Pd2AgCu3 (P4/mmm) was studied in BEEF-vdW, where its computed energy band gap equals 0.00 eV.
TlScF<sub>6</sub> (No. 148) (under 5 GPa) was studied in AM05, where its computed energy band gap equals 4.06 eV.
Within HSE03+SOC, Sr2Ta2O7 (C2/m) is found to have a computed energy band gap of 5.91 eV. When Sr2Ta2O7 (Cmcm) is measured, the band gap is 4.5 eV.
Cd2MnS3 (P63mc) (+3% biaxial strain in the (11-20) plane) was studied in DFT-HSE06 (remark: not the ground state), where its computed energy band gap equals 1.74 eV.
Ba<sub>2</sub>InO<sub>3</sub>F (No. 129) ((001) biaxial strain, ε = +2%) was studied in DD-PBE0, where its computed energy band gap equals 4.61 eV. Measurements on unstrained Ba2InO3F (P4/nmm) find a band gap of 4.28 eV (powder, diffuse reflectance).
BaSrMgWO<sub>6</sub> (No. 216) (under 2.5 GPa) was studied in DFT-HSE06, where its computed energy band gap equals 4.38 eV.
Within DD-r2SCANH, H<sub>4</sub>SnNCl<sub>3</sub> (No. 146) is found to have a computed energy band gap of 4.66 eV.
Within DFT-HSE06, BeAg₂SnTe₄ (I4̄2m) (remark: doubtful) is found to have a computed energy band gap of 0.36 eV.
Within PBE0, LiOH (Ama2) is found to have a computed energy band gap of 7.30 eV.
ordered CdSiP<sub>1.5</sub>Sb<sub>0.5</sub> (No. 5) was studied in DFT-r2SCAN, where its computed energy band gap equals 1.12 eV.
Within HSE12s, SiSe<sub>2</sub> (No. 72) (keeping the SiS<sub>2</sub> lattice) is found to have a computed energy band gap of 2.16 eV. In experiments on unstrained SiSe2 (phase not stated), the band gap is 2.4 eV.
Within DFT-PBEsol, ScCuOS (No. 129) is found to have a computed energy band gap of 1.53 eV.
Within DFT-r2SCAN, Lu<sub>3</sub>ScIn<sub>4</sub> (No. 139) is found to have a computed energy band gap of 0.00 eV.
AgAlSe<sub>2</sub> (No. 156) (keeping the AgAlS<sub>2</sub> lattice) was studied in DFT-r2SCAN, where its computed energy band gap equals 1.50 eV. Measurements on unstrained AgAlSe2 (I-42d) find a band gap of 2.55 eV.
Al3PAs2 (P63mc) (-2% uniaxial strain along [1-100]) was studied in sX-LDA, where its computed energy band gap equals 1.69 eV.
Within r2SCAN+SOC, ordered AgGaSe<sub>0.5</sub>S<sub>0.5</sub>Te (No. 5) is found to have a computed energy band gap of 0.89 eV.